DFT results

hcp Ni [P6_3/mmc], -2.4% biaxial strain in the (11-20) plane by PW91 => volume per atom 11 A^3/atom; vs expt.: unstrained Ni (Fm-3m): volume 10.94 Å³/atom (293 K, diffraction)
HgPbSe2 [P3m1] by PET-OMat-S (machine-learned potential) => volume per atom 36 A^3/atom
ordered Ge0.125Si0.875 [R3m] by r2SCAN => volume per atom 20 A^3/atom
ZrV4N5 [Immm] by GFN1-xTB (tight binding) (remark: doubtful: it relaxed to a cell whose proportions differ from the given one's by over 8%) => volume per atom 9 A^3/atom
Sn2Ge5S7 [C2/m] by PET-OMAD-S (machine-learned potential) => volume per atom 20 A^3/atom
LaYH6O6 [P-6], -2.4% biaxial strain in the (0001) plane by MS2 => volume per atom 9 A^3/atom
hexagonal MoP, +2.4% biaxial strain in the (0001) plane by SevenNet-l3i5 (machine-learned potential) => volume per atom 15 A^3/atom; vs expt.: unstrained MoP (P-6m2): volume 14.35 Å³/atom (diffraction)
Li12CrMoN8 [P-4m2] by PET-OMat-S (machine-learned potential) => volume per atom 10 A^3/atom